Al3AuO6 (P-1), at 2 GPa by HLE17 -> calculated smallest direct gap 1.868 eV
AuCl₃ (P2₁/c, #14) by rev-vdW-DF2 -> volume 25.9 Å³ per atom [lab value: volume 26.81 Å³/atom (diffraction)]
AlS₂ (P1̄, #2) by rev-vdW-DF2 -> shear modulus (Hill average) 14.09 GPa, Young's modulus (Hill average) 35.13 GPa, Poisson's ratio (Hill average) 0.247
WV₃O₈ (Cmmm, #65), +2% biaxial strain parallel to (001) by r²SCAN -> lattice constant a 6.604 Å, lattice constant b 6.698 Å, lattice constant c 5.762 Å, density 6.055 g/cm³, mean distance to the nearest neighbour 1.935 Å, shortest distance from W to its first shell of neighbours 1.933 Å
SnCdSeTe (R3m) by r²SCAN (remark: doubtful: it includes the strain energy of another functional's geometry) -> formation energy -0.42 eV per atom
SnPb3Se2Te2 (Cmmm) by PBEsol -> volume 30.4 Å³ per atom
MnPtCoAl (F-43m) by LDA -> net magnetic moment 1.24 μB per atom
C₁₈H₁₆S₂ (P2₁/c, #14), at 1.5 gigapascals by optB88-vdW -> mean electron effective mass 2.51 electron masses
Zn2PN3 (Cmc21) by HSE06 -> mean electron effective mass 0.34 electron masses
FePd₃Ni₄ (I4/mmm, #139) by rVV10 -> net magnetic moment 0.82 μB per atom
ZrCo7 (P-6m2) by EAM (force field) -> bulk modulus 177 GPa
Mn₂FePd₆ (Fmmm, #69), sheared by +4.5% between the [100] and [010] axes by r²SCAN (remark: not the ground state) -> net magnetic moment 1.47 μB per atom
Li2GaMnSe4 (P2/m), spins ferromagnetic by HSE06 -> net magnetic moment 0.50 μB per atom
Ga₂BP₂As (I4̄m2, #119) by HSE06 -> calculated smallest direct gap 1.216 eV
TiW (P42/mmc) by AM05 (remark: doubtful: it includes the strain energy of another functional's geometry) -> formation energy 0.00 eV per atom
Cs₂TaCl₄I₂ (I4/mmm, #139) by r²SCAN -> formation energy -1.71 eV per atom
Sn6SiC (P3m1) by r²SCAN -> volume 28.3 Å³ per atom
Cs₂LaRuO₆ (Fm3̄m, #225) by BEEF-vdW -> formation energy -1.75 eV per atom
A15 Ti₃Ir (Pm3̄n, #223), under uniaxial strain of -1% in the [001] direction by r²SCAN -> volume 15.6 Å³ per atom [lab value: unstrained Ti3Ir (Pm-3n): volume 15.71 Å³/atom (diffraction)]
FeCo₃Ag (Cmcm, #63) by EAM (force field) (remark: without LO-TO splitting) -> highest zone-center phonon frequency 264 cm⁻¹
NaLiZnS2 (P3m1) by LDA (remark: doubtful: it includes the strain energy of another functional's geometry) -> formation energy -1.17 eV per atom
SnSi4O9 (C2), at 6 GPa by r²SCAN0 -> calculated band gap 5.25 eV
Hf₅ZrMnMg₅ (Imm2, #44), in the unit cell of Hf₅ZrMnZn₅ by r²SCAN -> density of states within about 0.4 eV of the Fermi level 0.489 states/eV per atom
Ta₄BC (P4/mbm, #127) by optB86b-vdW -> density of states within about 0.4 eV of the Fermi level 0.459 states/eV per atom
Ba₄PtNi (C2/m, #12) by r²SCAN -> density of states within about 0.2 eV of the Fermi level 0.504 states/eV per atom
BaCaTe2 (P4/mmm) by r²SCAN -> bulk modulus 35 GPa
MnCo₇ (Fm3̄m, #225) by SevenNet-l3i5 (machine-learned potential) -> formation energy 0.02 eV per atom
ScMnC₂ (P4/nmm, #129) by r²SCAN -> net magnetic moment 0.51 μB per atom
In₄C₃ (R3̄m, #166) by SCAN (remark: doubtful: it includes the strain energy of another functional's geometry) -> formation energy 0.91 eV per atom
MnPt₆Ni (P4/mmm, #123) by HISS -> density of states within about 0.2 eV of the Fermi level 0.485 states/eV per atom, spin polarisation near the Fermi level 14.02 %, largest spin moment on one atom 4.380 μB
C18H8N4Te2 (C2/m) by HSE06+D3(BJ) -> density of states within about 0.4 eV of the Fermi level 0.066 states/eV per atom
IrGa₂ (C2/m, #12) by MACE-MPA-0 (machine-learned potential) -> formation energy -0.41 eV per atom